* CdPbO2 in P4mm, 2D sheet, 1 layer: LDA (remark: doubtful) IP 4.03 eV
* Sn2GeSeTe2 in P3m1, (11-20) surface, 4.3 Å film: HSE06@PBE IP 4.84 eV
* 1T-SnSe2, 2D sheet, 1 layer: MS2 IP 6.23 eV
* Si2CGe (11-20) surface in P3m1, 7.1 Å film: LDA IP 4.90 eV
* HfSiC2 in R3m, (11-20) surface, 9.8 Å film: PBE IP 3.71 eV
* wurtzite CdTe (11-20) surface, 14.0 Å film: RPBE+D3 IP 5.29 eV; vs experimental value: CdTe (F-43m): ionisation energy = 5.7 eV
* BAs in P6_3/mmc, 2D sheet, 3 layers: r²SCAN+rVV10 IP 5.15 eV
* Ga2AlN3 (010) surface in Imm2, 14.2 Å film: PBEsol IP 5.94 eV
* BN (110) surface in F-43m, 6.4 Å film: HSE06@PBE IP 7.51 eV
* chalcopyrite CuGaSe2 (110) surface, 9.9 Å film: PBEsol IP 5.20 eV
* rhombohedral Bi2Se3 in R-3m, 2D sheet, 1 layer: r²SCAN+D3(BJ) IP 6.20 eV
* WSeS in C2/m, 2D sheet, 2 layers: r²SCAN+D3(BJ) IP 5.27 eV
* GaAl4P4As (11-20) surface in R3m, 5.8 Å film: SCAN IP 5.72 eV
* Si3H in P-3m1, 2D sheet, 2 layers: HSE06@PBE IP 4.96 eV
* GeSi2N4 (010) surface in P2_1/m, 7.4 Å film: HSE06@PBE IP 6.71 eV
* VSiC2 (11-20) surface in P3m1, 7.8 Å film: PBE IP 4.39 eV
* BiTaO4 (110) surface in I4_1/amd, 8.0 Å film: PBE IP 7.38 eV
* In3Ga2As5 (100) surface in Imm2, 8.4 Å film: PBEsol IP 4.96 eV
* Mn2SeTe (11-20) surface in R3m, 4.2 Å film: PBEsol (remark: not the ground state) IP 4.35 eV
* Mg2Cd2HgS5 (11-20) surface in R3m, 4.1 Å film: PBEsol IP 6.01 eV
* PbBr2 in P6_3mc, 2D sheet, 3 layers: r²SCAN+rVV10 (remark: doubtful) IP 7.14 eV
* Si2N2O, slab model of the (110) surface, about 14 Å thick, with As for the outermost N: LDA IP 5.68 eV
* wurtzite CdS (10-10) surface, 7.1 Å film: PBEsol IP 5.94 eV; vs experimental value: CdS (P63mc): ionisation energy = 7.26 eV (photoemission)
* Y2SSe2 (11-20) surface in P-6m2, 4.4 Å film: HSE06@PBE IP 5.50 eV